Computed values

crystal, symmetry, method, Reuss bulk modulus at 300 K by r2SCAN+U [GPa], measured
spinel cobalt chromite, -, "r²SCAN+U, Reuss's bound at 300 K", 192.0, "bulk modulus = 209 GPa (powder, synchrotron XRD in diamond anvil cell)"
Ba4Ag2O7, No. 14, "r²SCAN+U, Reuss's bound at 300 K", 76.6, -
NiGeF6, No. 148, "r²SCAN+U, Reuss's bound at 300 K", 30.3, -
HfVO4, C2/m, "r²SCAN+U, Reuss's bound at 300 K", 148.8, -